Computed values

| Compound | Symmetry | Case | Functional | Remark | Result | experiment |
|---|---|---|---|---|---|---|
| Y4PSe3 | Pm-3m | - | SevenNet-l3i5 (machine-learned potential) | - | atomic volume 23.8 Å³ per atom | - |
| ordered Ta0.25Nb0.75Se2 | #10 | uniaxial strain ε = +0.75% along [100] | GFN1-xTB (tight binding) | - | electronic density of states near the Fermi level (within about 0.4 eV) 1.235 states/eV per atom; energy relative to the unstrained structure 0.269 meV atom⁻¹; uniaxial stress (+ tensile, − compressive) 0.769 GPa | - |
| simple cubic arsenic | - | - | rev-vdW-DF2 | - | atomic volume 20.2 Å³ per atom | As (R-3m): volume = 21.52 Å³/atom (299 K, diffraction) |
| K | Im-3m | - | LDA | - | electronic density of states near the Fermi level (within about 0.2 eV) 0.728 states/eV per atom; Fermi-surface average of vF 8.110 10⁵ m/s; G_VRH 1.41 GPa; Young's modulus (Voigt–Reuss–Hill average) 3.84 GPa; C11 4.99 GPa; C12 4.25 GPa | shear modulus = 1.27 GPa (bcc, 90 K), Young's modulus = 3.52 GPa, C11 = 3.7 GPa (bcc, single crystal, 298 K), C12 = 3.14 GPa (cubic, single crystal, 295 K) |
| Fe2AlO4 spinel | - | - | PBEsol | - | largest on-site spin moment 3.648 μ_B | - |
| ZnY2Se4 | #227 | - | PBE | - | density 4.845 g/cc; mean nearest-neighbour distance 2.626 Å; unit cell dimension a 11.53 Å; mean bond length between the Y site and its 6 nearest neighbours 2.863 Å | - |
| Au4In7Sb | #38 | pressure: 3 GPa | PBEsol | - | unit cell dimension a 4.588 Å; unit-cell parameter b 9.184 Å; unit-cell edge length c 12.92 Å; density 10.45 g/cc; mean nearest-neighbour distance 2.787 Å; shortest Sb–neighbor distance in the first coordination shell 2.813 Å | - |
| ordered AlTa0.5Nb0.5O4 | #8 | ε_biax = +3.6% in the (001) plane | PBEsol | - | calculated bandgap energy 3.60 eV | - |
| CaSbI | #69 | - | LDA | - | atomic volume 30.8 Å³ per atom | - |
| Li4SbNbO6 | #5 | - | LDA | - | calculated bandgap energy 2.41 eV | - |
| YNiAl | P-62m | - | r²SCAN+rVV10 | doubtful: it includes the strain energy of another functional's geometry | ΔEf -0.61 eV per atom | - |
| TiSiO4 | Cmmm | +2% uniaxial strain along [001], other dimensions held | PBE | - | calculated minimum vertical band gap 1.045 eV | - |
| Hg4Zn4S7Se | P3m1 | -4.5% uniaxial strain along [0001] | HSE06 | doubtful: it includes the strain energy of another functional's geometry | energy relative to the unstrained structure 7.458 meV atom⁻¹ | - |
| ordered Mg0.25Zn0.75O | #25 | pressure: 10 GPa | PBE | - | calculated minimum vertical band gap 1.248 eV | Mg0.25Zn0.75O (alloy, P63mc): band gap = 3.83 eV (film, optical absorption) |
| LiBiO2 | #141 | - | SevenNet-0+D3(BJ) (machine-learned potential) | without LO-TO splitting | top zone-centre optical mode 317 cm⁻¹ | - |
| LiCuBr2 | - | sheet, +1% uniaxial strain in its plane, at right angles to a shortest lattice vector | MACE-MPA-0 (machine-learned potential) | - | energy relative to the unstrained structure 0.231 meV atom⁻¹; uniaxial membrane stress (negative in compression) 0.165 N/m | - |
| B4N3P | #8 | - | GW (G0W0 from PBE) | - | calculated bandgap energy 2.29 eV | - |
| B2 YZn | Pm-3m | +1% biaxial strain in the (111) plane | LDA | - | calculated bandgap energy 0.00 eV | unstrained YZn (Pm-3m): band gap = 0 eV (a metal, no gap) |
| Lu2Si2O7 (lutetium disilicate) | #12 | uniaxial strain ε = +2.4% along [100] | PBEsol | - | energy relative to the unstrained structure 4.786 meV atom⁻¹; uniaxial stress (+ tensile, − compressive) 5.304 GPa | - |
| CdSnF6 | #148 | - | PBEsol+D3 | - | calculated bandgap energy 3.73 eV | - |
| L12 Pd3Pt | Pm-3m | on the lattice of Pd3Fe | MACE-MPA-0 (machine-learned potential) | - | K0 222 GPa | - |
| Cd2ZnS3 | #156 | - | PBE+D3 | - | atomic volume 23.2 Å³ per atom | - |
| Zn2CdGa2GeO8 | Cm | -1% uniaxial strain along [010] | PBE | - | calculated minimum vertical band gap 0.670 eV | - |
| MnFe3PdNi3 | #99 | - | PBE | - | atomic volume 12.2 Å³ per atom | - |
| TiNbCuAl5 | #123 | ε_biax = +2% in the (001) plane | PBEsol | - | calculated bandgap energy 0.00 eV | - |
| MgPdTe4 | #14 | in the unit cell of MgNiTe4 | PBEsol | - | mean nearest-neighbour distance 2.697 Å; mean bond length between the Pd site and its 6 nearest neighbours 2.692 Å | - |
| CaCo2Se4 | #227 | - | PBEsol+U | - | atomic volume 21.6 Å³ per atom | - |
| ordered Sn0.125Ge0.125Si0.75 | #111 | pressure: 2 GPa | GW (G0W0 from PBE) | - | calculated minimum vertical band gap 0.514 eV | - |
| Co2InCrO5 | #194 | - | PBE+U | - | calculated Eg sampled on the k-grid (possibly larger than the full-zone gap, set to 0 when less than 0.1 eV) 1.01 eV | - |
| ordered Cs0.5Rb0.5MgBr3 | #187 | - | HSE06@PBE | - | calculated bandgap energy 5.06 eV | - |
| CuAu-ordered Ga0.5Al0.5N | - | ε_biax = +3% in the (110) plane, all other strains zero | PBEsol | - | energy relative to the unstrained structure 24.43 meV atom⁻¹; half-trace of the in-plane stress tensor (compression negative) 11.42 GPa | - |
| BaPbTi2O6 | #123 | - | PBE | - | calculated bandgap energy 1.83 eV | - |